DFT results

HfZr₃O₈ in I4̄2m / rSCAN / calculated minimum vertical band gap 4.723 eV
wurtzite H₄NF / HSE06@PBE / calculated minimum vertical band gap 8.233 eV
spinel Sn3N4 in Fd-3m / DFT-HSE06 / calculated minimum vertical band gap 1.583 eV [measured: band gap 1.55 eV (γ, spinel)]
CdAs₂O₆ in P3̄1m, +1.5% biaxial strain in the (0001) plane, other dimensions held / HSE06@PBE / calculated minimum vertical band gap 3.851 eV
Cu₂WS₂Se₂ in Fmm2 / PBE0 / calculated minimum vertical band gap 2.818 eV
Na₃ScCl₆ in P2₁/c, -2.4% biaxial strain in the (001) plane, other dimensions held / BLYP / calculated minimum vertical band gap 4.005 eV
WMoSe₄, nanosheet, +1.2% biaxial strain in its plane / HSE06@PBE (remark: doubtful: the step to a band edge, which was taken from another method's bands, may not hold here) / calculated minimum vertical band gap 2.013 eV
TiSiO₄ in Cmmm, on the lattice of SnSiO4 / DFT-HSE06 / calculated minimum vertical band gap 2.458 eV
HfZrO₄ in P2₁/c / PBE0@PBE / calculated minimum vertical band gap 6.370 eV
CdZnSSe in P3m1 / DFT-HSE06 / calculated minimum vertical band gap 1.605 eV [measured: Cd0.5Zn0.5S0.5Se0.5 (wurtzite, P63mc): band gap 2.43 eV (film, 300 K, optical transmission)]
Li4AgCl5 in R-3m / DFT (LDA) / calculated minimum vertical band gap 3.609 eV
CuPt-ordered In₂PAs, +1.5% biaxial strain in the (10-10) plane / DFT-HSE06 / calculated minimum vertical band gap 0.583 eV
BiSbSeTe₂ in R3m, +2.4% uniaxial strain along [0001] / GW (G0W0 from PBEsol) / calculated minimum vertical band gap 0.182 eV
Pb₂GeSSe₂ in Immm, on the lattice of Pb2SnSSe2 / DFT-PBEsol (remark: doubtful: the gap is so narrow that the bands may be crossed or inverted) / calculated minimum vertical band gap 0.115 eV
BaCaTi₂O₆ in P4mm, +3% biaxial strain in the (001) plane, other dimensions held / DFT-PBE / calculated minimum vertical band gap 2.217 eV
m-HfO₂ / HSE06@PBE / calculated minimum vertical band gap 5.940 eV [measured: smallest direct gap 5.61 eV (monoclinic, powder, 300 K, diffuse reflectance)]